DFT results

Experiment gives GaTe0.5Se0.5 (alloy, monoclinic, C2/m) a band gap of 1.8 eV (nanostructure, photoluminescence).
Q: What does PBE+D3(BJ) give for ordered GaTe₀.₅Se₀.₅ (R3m)?
A: The calculated band gap Eg is 0.31 eV.

Q: What does rSCAN give for the (11-20) surface of PdAu (R-3m) (8.4 Å film)?
A: The calculated band gap Eg is 0.00 eV.

As measured, bulk HfO2 (phase not stated) has a band gap of 5.68 eV (approximate value).
Task: estimate the DFT (LDA) result for a (1 0 0) slab of hafnium oxide (Pca2₁) (5.3 Å thick film) (remark: doubtful: the cells may differ in a second way, such as a distortion that only some of them made, so their differences needn't come from the stated change).
Answer: calculated band gap Eg 3.86 eV

Task: estimate the DFT-PBEsol result for a (100) slab of titanium disilicide (roughly 7 angstroms thick).
Answer: calculated band gap Eg 0.00 eV

Task: estimate the DFT-HSE06 result for a (1 0 0) slab of ordered In₀.₇₅Ga₀.₂₅Te₀.₅Se₀.₅ (C2) (8.2 Å thick film) (remark: doubtful: the cells may differ in a second way, such as a distortion that only some of them made, so their differences needn't come from the stated change).
Answer: calculated band gap Eg 0.94 eV

Q: What does DFT-HSE06 give for a (0 1 0) slab of AlAs₂Ga₂Sb (Cm) (6.3 Å thick film)?
A: The calculated band gap Eg is 0.84 eV.

Q: What does GW (G0W0 from PBE) give for ordered YAl₀.₅Ga₀.₅O₃ (R-3)?
A: The calculated band gap Eg is 6.88 eV.

In experiments on bulk ZnS (2H, P63mc), the band gap is 3.91 eV (2 K, gap at Gamma).
Task: estimate the PBE0@PBE result for the (10-10) surface of wurtzite ZnS (P63mc) (6.6 Å film).
Answer: calculated band gap Eg 4.34 eV

Q: What does HSE06@PBE give for a (110) slab of barium chloride (thickness ~10 Å, Pb replacing the outermost Ba atoms)?
A: The calculated band gap Eg is 4.81 eV.

Q: What does HSE03 give for Sn3SiGe2O12 (P2)?
A: The calculated band gap Eg is 3.78 eV.

Q: What does DFT-PBE give for the (10-10) surface of HfZrC2 (R-3m) (3.8 Å film)?
A: The calculated band gap Eg is 0.42 eV.

In the lab, bulk SiO2 (amorphous, fused silica) shows a band gap of 9.0 eV (298 K).
Task: estimate the rSCAN result for a (1 1 0) slab of β-cristobalite silica (I-42d) (8.8 Å thick film).
Answer: calculated band gap Eg 4.23 eV